monoclinic Ag (silver) (space group C2/m, monoclinic), neutral vacancy (VAg) (site 2 of 2), relative to the pure elements, supercell of 27 atoms by PET-OMAD-S (machine-learned potential) → defect formation energy 0.99 eV
hexagonal Na (sodium) (space group P6_3/mmc, hexagonal), (0001) slab, 12.4 Å thick by PBEsol → density of states within about 0.2 eV of the Fermi level 0.499 states/eV per atom
trigonal Ga4Se3S (space group P3m1, trigonal), tin on the gallium site (SnGa) (site 4 of 4), substitution level 1/16 by PBE+D3(BJ) → calculated gap between filled and empty levels 0.000 eV
cassiterite (tin dioxide), neutral missing oxygen atom (VO), 24-atom cell, Sn-rich growth conditions by PBE → defect formation energy 1.41 eV
monoclinic In5Ga3P4Sb4 (space group Pm, monoclinic) by PBEsol → energy of mixing from In2PSb and Ga2PSb in the R3m structure 8.279 meV/atom
monoclinic SnGeS2Se2 (space group Pm, monoclinic), sheet, 2 layers thick by HSE06@PBE → calculated band gap 0.80 eV
trigonal NiAgAl3 (space group P3m1, trigonal) by r2SCAN → density of states within about 0.4 eV of the Fermi level 0.200 states/eV per atom, energy of mixing from Ag2Al3 and Ni2Al3 in the P-3m1 structure -14.13 meV/atom
rhombohedral Ca2Pd3Ge (space group R-3m, rhombohedral), neutral palladium on the germanium site (PdGe), relative to the pure elements, supercell of 24 atoms by MACE-MPA-0 (machine-learned potential) → defect formation energy 0.30 eV
InGa2Al2As5 (space group Imm2), neutral Al vacancy (site 2 of 2), 30-atom cell by LDA (remark: doubtful) → net spin moment of the cell 0.428 μB, largest spin moment on one atom 0.047 μB
trigonal Ag5Hg (space group P3m1, trigonal), gold on the silver site (AuAg) (site 6 of 10), 2.5% Au-doped by PBE → density of states within about 0.4 eV of the Fermi level 0.243 states/eV per atom
zinc-blende CdTe (space group F-43m), (110) surface, 9.1 Å film by HSE06@PBE → calculated smallest direct gap 2.138 eV; vs experiment: bulk CdTe (zinc blende, F-43m): band gap = 1.47 eV (298 K)
RuCoNi2 (space group Cm) by AM05 → net moment 0.53 μB/atom
m-zirconia by HSE06@PBE → calculated smallest direct gap 5.695 eV; vs experiment: smallest direct gap = 5.3 eV (monoclinic, electron energy loss spectroscopy)
TaWO4 (space group P-6m2), Nb substituting for Ta, 1 in 4 by rVV10 → substitution energy 0.07 eV
SnSb2Te4 (space group R-3m) by r2SCAN+rVV10 (remark: doubtful: it includes the strain energy of another functional's geometry) → energy of formation -0.18 eV/atom; vs experiment: formation enthalpy = -143.6 kJ/mol (298 K, EMF measurements)
rock-salt TaC (space group Fm-3m), (110) surface, 7.9 Å film by PBEsol → work function 4.13 eV; vs experiment: TaC (Fm-3m): work function = 3.8 eV
tetragonal BaSr3Zr2Sn2O12 (space group I4mm, tetragonal) by PBEsol (remark: doubtful: the cell and its end members may not have kept one structure) → energy of mixing from Ba2ZrSnO6 and Sr2ZrSnO6 in the P4/mmm structure 0.241 meV/atom
trigonal MgCd (space group P3m1, trigonal), lithium on the magnesium site (LiMg) (site 2 of 3), 16.7% Li-doped by PBE → lattice constant a 3.242 Å, lattice constant c 14.54 Å, mean distance from the doped site to its 12 nearest neighbours 3.110 Å, change in volume per atom -1.440 %
In2AlAs3 (space group P3m1), (11-20) surface, 6.4 Å film by PBE → surface energy 0.52 J/m2
Mo3SSe3Te2, neutral Mo vacancy (next to 2 S, 2 Se and 2 Te) in a sheet, 27-atom cell by HSE06@PBE (remark: doubtful: the step to a band edge, which was taken from another method's bands, may not hold here) → ionization energy 5.14 eV
monoclinic RuNiGe2(001) slab (space group P2_1, monoclinic), 9.5 Å thick by PBE → work function 4.34 eV
InAlO3 (space group P63/mmc), P substituting for O (4-fold site), 1 in 18 by PBEsol → calculated widest gap near the Fermi level 1.185 eV, calculated gap between filled and empty levels 0.000 eV
triclinic Sn2SiGeSe8 (space group P-1, triclinic) by PBEsol → volume 24.4 Å³/atom
Mn2IrGe (space group F-43m) by r2SCAN (remark: doubtful: it includes the strain energy of another functional's geometry) → energy of formation -0.10 eV/atom